Computed values

Formula  Symmetry  System  experiment  Theory  Remark  Result
ordered Ga0.5Al0.5As0.25Sb0.75  C2, no. 5  -  -  HSEsol  -  computed lowest direct bandgap 1.276 eV
CsCuC2  P42/mmc, no. 131  -  -  r2SCAN  -  enthalpy of formation 0.16 eV per atom
Nb2IrCo  R-3m, no. 166  -  -  MACE-MPA-0 (machine-learned potential)  -  enthalpy of formation -0.15 eV per atom
Sc5PAs4  Immm  -  -  PET-MAD-S 1.6 (machine-learned potential)  -  lowest ω_opt(Γ) (< 0 if imaginary) 96.29 cm^-1
InCuS2  R-3m  -  InCuS2 (I-42d): volume 21.20 Å³/atom (diffraction)  MACE-MPA-0+D3(BJ) (machine-learned potential)  -  average volume per atom 22.4 Å3/atom
HfCoNiSi3  R3m  +1% biaxial strain in the (0001) plane  -  r2SCAN  -  a 3.900 Å; unit cell dimension c 19.86 Å; calculated density 7.240 g/cc; average nearest-neighbor distance ⟨d_NN⟩ 2.351 Å; shortest Co nearest-neighbour distance 2.331 Å; distance from cobalt to the furthest atom in its first coordination sphere 2.530 Å
Zn4SiGeO8  C2/m  -  -  HSE06  -  computed energy gap 3.55 eV
Nb2GeAs3  P-4m2, no. 115  -  -  LDA  -  enthalpy of formation -0.48 eV per atom
B20 iron monosilicide  -  at 4 GPa  FeSi (cubic FeSi (B20), P213) at ambient pressure: smallest direct gap 0.07 eV (single crystal, 7 K, spectroscopic ellipsometry)  PBE0  -  computed lowest direct bandgap 1.965 eV
VFeAu4  Cmmm, no. 65  -  -  r2SCAN  doubtful  K_0 136 GPa
ordered Ga0.875Al0.125Te0.125Se0.875  P3m1, no. 156  at 2 GPa  -  rev-vdW-DF2  -  average volume per atom 24.2 Å3/atom
PtAuAg2  R-3m, no. 166  under uniaxial strain of -2.4% in the [0001] direction  -  r2SCAN  doubtful  total energy per atom referenced to zero strain 4.754 meV atom⁻¹
AuNi8CuSn2  P3m1, no. 156  -  -  r²SCAN+rVV10  -  density of states N(E) averaged over approximately E_F ± 0.4 eV 0.986 states/eV per atom
RhNi2Pt2  C2/m, no. 12  -  -  rSCAN  -  density of states N(E) averaged over approximately E_F ± 0.2 eV 1.020 states/eV per atom; DOS spin polarization near E_F -42.23 %; maximum site-projected spin moment 0.916 μ_B
CoPtNi2Si4  I4mm  -1.2% biaxial strain in the (001) plane  -  r2SCAN  -  computed energy gap 0.00 eV
SrPd2In  Pmma  +1% biaxial strain in the (001) plane  -  PET-MAD-S 1.6 (machine-learned potential)  -  average volume per atom 23.1 Å3/atom
germanium phosphide  R-3m, no. 166  keeping the SiP lattice  -  r²SCAN+D3(BJ)  -  K_0 57 GPa
ordered Zr0.25Ti0.75Se3  Cm, no. 8  under uniaxial strain of -0.5% in the [100] direction  -  HSE06+D3  -  average volume per atom 22.2 Å3/atom
MgIr2O6  Cmmm, no. 65  -  -  MACE-MPA-0 (machine-learned potential)  without LO-TO splitting  highest-frequency Γ mode without LO–TO splitting 699 cm^-1
V2InO6  C2/m  -  -  r2SCAN  -  density of states N(E) averaged over approximately E_F ± 0.2 eV 0.248 states/eV per atom; DOS spin polarization near E_F 100 %; maximum site-projected spin moment 0.544 μ_B
Ta3MoW2C3  P3m1, no. 156  -  -  MACE-MPA-0 (machine-learned potential)  -  lowest ω_opt(Γ) (< 0 if imaginary) 51.87 cm^-1
Fe8Co3Pt2Ni3  Amm2, no. 38  (100) in-plane biaxial strain of +1.6%, no out-of-plane cell relaxation  -  r2SCAN  -  density of states N(E) averaged over approximately E_F ± 0.4 eV 0.764 states/eV per atom; DOS spin polarization near E_F -63.52 %; maximum site-projected spin moment 3.053 μ_B
gallium monoxide  Imm2, no. 44  -  -  HSE12s  doubtful  hole conductivity effective mass (directional harmonic mean) 0.608 m_e
ZrFePb2O6  Fm-3m, no. 225  -  -  SevenNet-0 (machine-learned potential)  -  lowest ω_opt(Γ) (< 0 if imaginary) -131.7 cm^-1
MgGeS3  Pnma, no. 62  -  -  LAK  -  computed energy gap 0.84 eV
Sn2VReS8  Imm2  -  -  r²SCAN+D3(BJ)  -  average volume per atom 19.7 Å3/atom
TiMo3Co8  P3m1, no. 156  -  -  PET-OMat-S (machine-learned potential)  -  single-crystal elastic constant C44 81.19 GPa; Voigt-Reuss-Hill Poisson ratio ν_VRH 0.277; longitudinal sound speed in the polycrystalline material 5.882 km/s; v_t (polycrystal) 3.264 km/s; Debye temperature Θ_D from the average sound velocity 472.0 K
ordered Mg0.6Zn0.3Hg0.1S0.2Te0.8  Cm, no. 8  (100) in-plane biaxial strain of +2%, no out-of-plane cell relaxation  -  HSE06  -  computed lowest direct bandgap 1.691 eV; total energy per atom referenced to zero strain 4.564 meV atom⁻¹; mean in-plane stress (negative in compression) 1.159 GPa
Ti3Sn  Cmcm, no. 63  biaxial ε_∥ = -3%, (001) plane  -  AM05  -  computed energy gap 0.00 eV
FeNi2Te4  C2/m  -  -  PET-OMat-S (machine-learned potential)  -  enthalpy of formation -0.15 eV per atom
SrMn2N3  Cmcm, no. 63  -  -  PET-OMat-S (machine-learned potential)  -  lowest ω_opt(Γ) (< 0 if imaginary) -57.66 cm^-1
Nb2IrAl3  P63/mmc, no. 194  -  -  r²SCAN-L  doubtful: it includes the strain energy of another functional's geometry  enthalpy of formation -0.67 eV per atom